Calculated properties

DFT (PBEsol) gives Sc2GaAlO6 (space group P-6m2) (+0.75% biaxial strain in the (10-10) plane) a c-axis length of 11.71 Å, a theoretical density of 4.362 g/cm³, a mean NN distance of 1.944 Å, a shortest Al–X distance (X in the first shell) of 1.867 Å, a maximum first-shell bond length around aluminum of 1.883 Å and a (10-10) out-of-plane strain of -0.697 %.

DFT (PBEsol) gives CsGeCl3 (space group R3m) (remark: doubtful) a c-axis length of 9.197 Å.

DFT (r2SCAN) predicts that TaMoN2 (space group P6_3/mmc) ((10-10) plane strained biaxially by +1.5%) has a c-axis length of 11.65 Å, a theoretical density of 11.86 g/cm³, a mean NN distance of 2.203 Å, a shortest Mo–X distance (X in the first shell) of 2.234 Å, a maximum first-shell bond length around molybdenum of 2.246 Å and a (10-10) out-of-plane strain of -0.818 %.

DFT (PBE) gives ordered PbS0.5Se0.5 (space group R-3m) ((11-20) plane strained biaxially by +1%) a c-axis length of 21.39 Å, a theoretical density of 7.548 g/cm³, a mean NN distance of 3.040 Å, a shortest Pb–X distance (X in the first shell) of 3.020 Å, a maximum first-shell bond length around lead of 3.122 Å and a (11-20) out-of-plane strain of -0.724 %.

DFT (PBE) gives Ga5AlN6 (space group P3m1) ((10-10) plane strained biaxially by -2.4%) a c-axis length of 15.26 Å, a theoretical density of 5.683 g/cm³, a mean NN distance of 1.927 Å, a shortest N–X distance (X in the first shell) of 1.879 Å, a maximum first-shell bond length around nitrogen of 1.952 Å and a (10-10) out-of-plane strain of 1.525 %.

DFT (PBE) gives Ba6In5N (space group R-3c) ((11-20) plane strained biaxially by -2.4%) a c-axis length of 43.60 Å, a theoretical density of 5.442 g/cm³, a mean NN distance of 2.888 Å, a shortest N–X distance (X in the first shell) of 2.740 Å, a maximum first-shell bond length around nitrogen of 2.801 Å and a (11-20) out-of-plane strain of 2.331 %. Experimentally, unstrained Ba6In5N (R-3c) has a = 8.234, c = 44.12 Å (293 K, diffraction).

DFT (PBE) gives hcp metallic lithium (uniaxial strain ∥ [11-20]: +1%) a c-axis length of 5.061 Å, a theoretical density of 0.572 g/cm³, a mean NN distance of 3.018 Å, a shortest Li–X distance (X in the first shell) of 3.018 Å, a maximum first-shell bond length around lithium of 3.095 Å and a mean lateral strain ε_lat of -0.518 %. Experiment gives unstrained Li (P63/mmc) a = 3.111, c = 5.093 Å (78 K, diffraction). Experiment gives unstrained Li (hcp, P63/mmc) a density of 0.544 g/cm³ (78 K, X-ray diffraction).

DFT (PBEsol) predicts that Sb2GaP3 (space group Imm2) (remark: doubtful) has a c-axis length of 4.145 Å.

DFT (PBEsol) predicts that ordered Ba0.5Sr0.5TiO3 (space group I4mm) (uniaxial strain ∥ [100]: +1%) has a c-axis length of 7.924 Å, a theoretical density of 5.593 g/cm³, a mean NN distance of 2.089 Å, a shortest Ba–X distance (X in the first shell) of 2.765 Å, a maximum first-shell bond length around barium of 2.832 Å and a mean lateral strain ε_lat of -0.302 %.

DFT-LDA gives Rb3TaO8 (space group I-42m) (uniaxial strain ∥ [100]: +1.2%) a c-axis length of 7.626 Å, a theoretical density of 5.097 g/cm³, a mean NN distance of 1.834 Å, a shortest Rb–X distance (X in the first shell) of 2.708 Å, a maximum first-shell bond length around rubidium of 3.247 Å and a mean lateral strain ε_lat of -0.321 %. When unstrained Rb3TaO8 (I-42m) is measured, c = 8.063 Å (powder X-ray diffraction).

PBE+D3(BJ) predicts that gallium(II) selenide (GaSe) (space group P-6m2) (uniaxial strain ∥ [11-20]: -1.2%) has a c-axis length of 15.89 Å, a theoretical density of 5.090 g/cm³, a mean NN distance of 2.456 Å, a shortest Se–X distance (X in the first shell) of 2.469 Å, a maximum first-shell bond length around selenium of 2.477 Å and a mean lateral strain ε_lat of 0.272 %. Experimentally, unstrained GaSe (hexagonal epsilon-GaSe, P-6m2) has a = 3.743, c = 15.916 Å (X-ray powder diffraction). Experimentally, unstrained GaSe (hexagonal, P63/mmc) has a density of 5.03 g/cm³.

PBE+D3(BJ) gives LiSbO2 (space group P3m1) (under 1 GPa) (remark: doubtful) a c-axis length of 4.595 Å.

DFT (PBEsol) predicts that CsMnSb (space group P4/nmm) (remark: doubtful) has a c-axis length of 9.028 Å. Measurements on it find c = 8.891 Å (powder, 10 K, neutron diffraction).

DFT (PBEsol) gives tetragonal perovskite lead titanium oxide (remark: doubtful) a c-axis length of 4.190 Å. When PbTiO3 (P4mm) is measured, a = 3.902, c = 4.147 Å (tetragonal).

r2SCAN+rVV10 predicts that germanane (germanium monohydride) (space group P-3m1) (remark: doubtful: two programs disagree under rev-vdW-DF2) has a c-axis length of 4.882 Å.

DFT (PBEsol) predicts that MgZn2O3 (space group P3m1) ((10-10) plane strained biaxially by +1.5%) has a c-axis length of 15.75 Å, a theoretical density of 4.674 g/cm³, a mean NN distance of 1.980 Å, a shortest Zn–X distance (X in the first shell) of 1.983 Å, a maximum first-shell bond length around zinc of 1.996 Å and a (10-10) out-of-plane strain of -1.612 %.

DFT (PBE) predicts that AuSbSn2 (space group P-3m1) (remark: doubtful) has a c-axis length of 6.509 Å and an avg. NN distance at the Sb site (8 neighbors) of 3.179 Å.

DFT (r2SCAN) gives CsSnI2Br perovskite (space group P4/mmm) (Pmmm ordered phase) a c-axis length of 6.241 Å, a theoretical density of 4.295 g/cm³ and a mean NN distance of 3.263 Å.

DFT (PBEsol) predicts that Au6BSi2 (space group P-62m) (remark: doubtful) has a c-axis length of 2.771 Å.

DFT (PBE) gives ordered CoGe0.25Si0.75 (space group R3) (uniaxial strain ∥ [11-20]: -1%) a c-axis length of 7.840 Å, a theoretical density of 7.228 g/cm³, a mean NN distance of 2.332 Å, a shortest Co–X distance (X in the first shell) of 2.316 Å, a maximum first-shell bond length around cobalt of 2.807 Å and a mean lateral strain ε_lat of 0.286 %.

DFT (r2SCAN) gives Li2PtC2 (space group P-3m1) (+1% uniaxial strain along [11-20]) a c-axis length of 5.188 Å, a theoretical density of 5.815 g/cm³, a mean NN distance of 1.803 Å, a shortest C–X distance (X in the first shell) of 1.262 Å, a maximum first-shell bond length around carbon of 1.262 Å and a mean lateral strain ε_lat of -0.365 %.

DFT (r2SCAN) gives NbMo2N3 (space group P-6m2) (+0.5% biaxial strain in the (10-10) plane) a c-axis length of 17.27 Å, a theoretical density of 8.756 g/cm³, a mean NN distance of 2.193 Å, a shortest Nb–X distance (X in the first shell) of 2.220 Å, a maximum first-shell bond length around niobium of 2.228 Å and a (10-10) out-of-plane strain of -0.428 %.

DFT (PBEsol) predicts that KLaCd2O4 (space group P4/mmm) (uniaxial strain ∥ [100]: -0.5%) has a c-axis length of 6.947 Å, a theoretical density of 6.058 g/cm³, a mean NN distance of 2.317 Å, a shortest Cd–X distance (X in the first shell) of 2.162 Å, a maximum first-shell bond length around cadmium of 2.179 Å and a mean lateral strain ε_lat of 0.160 %.

DFT (r2SCAN) predicts that Ag3In2Sn (space group P4/mmm) (uniaxial strain ∥ [100]: +1.5%) has a c-axis length of 12.87 Å, a theoretical density of 8.869 g/cm³, a mean NN distance of 3.049 Å, a shortest Ag–X distance (X in the first shell) of 3.039 Å, a maximum first-shell bond length around silver of 3.161 Å and a mean lateral strain ε_lat of -0.563 %.

PBE+D3(BJ) gives WVS4 (space group P-6m2) ((10-10) plane strained biaxially by -3%) a c-axis length of 11.50 Å, a theoretical density of 6.250 g/cm³, a mean NN distance of 2.352 Å, a shortest V–X distance (X in the first shell) of 2.318 Å, a maximum first-shell bond length around vanadium of 2.343 Å and a (10-10) out-of-plane strain of 0.826 %.

DFT (PBE) gives ordered Mg0.5Zn0.5O (space group R3m) ((10-10) plane strained biaxially by -2%) a c-axis length of 15.59 Å, a theoretical density of 4.202 g/cm³, a mean NN distance of 1.976 Å, a shortest Mg–X distance (X in the first shell) of 1.973 Å, a maximum first-shell bond length around magnesium of 1.980 Å and a (10-10) out-of-plane strain of 1.951 %.

DFT (PBE) predicts that ordered Hf0.5Zr0.5NiSn (space group R3m) ((11-20) plane strained biaxially by +3%) has a c-axis length of 21.88 Å, a theoretical density of 8.652 g/cm³, a mean NN distance of 2.654 Å, a shortest Sn–X distance (X in the first shell) of 2.660 Å, a maximum first-shell bond length around tin of 2.747 Å and a (11-20) out-of-plane strain of -2.024 %.

DFT (PBE) gives SrPbCl4 (space group R-3m) (+4.5% uniaxial strain along [11-20]) a c-axis length of 23.90 Å, a theoretical density of 4.083 g/cm³, a mean NN distance of 3.010 Å, a shortest Cl–X distance (X in the first shell) of 3.007 Å, a maximum first-shell bond length around chlorine of 3.126 Å and a mean lateral strain ε_lat of -1.549 %.

DFT-LDA predicts that CuAu-ordered GaAlAs2 (space group P-4m2) (-1.5% uniaxial strain along [100]) has a c-axis length of 5.651 Å, a theoretical density of 4.656 g/cm³, a mean NN distance of 2.421 Å, a shortest As–X distance (X in the first shell) of 2.420 Å, a maximum first-shell bond length around arsenic of 2.432 Å and a mean lateral strain ε_lat of 0.365 %.

DFT (PBEsol) predicts that rutile hafnium dioxide (uniaxial strain ∥ [100]: +1.2%) has a c-axis length of 3.194 Å, a theoretical density of 9.418 g/cm³, a mean NN distance of 2.078 Å, a shortest Hf–X distance (X in the first shell) of 2.078 Å, a maximum first-shell bond length around hafnium of 2.080 Å and a mean lateral strain ε_lat of -0.457 %. Measurements on unstrained HfO2 (phase not stated) find a density of 10.01 g/cm³.

r2SCAN+D3(BJ) predicts that Hf2CTe2 (space group I4/mmm) (remark: doubtful) has a c-axis length of 13.19 Å.

DFT (r2SCAN) gives ZnIn2GeO6 (space group P-6m2) (remark: doubtful) a c-axis length of 11.96 Å.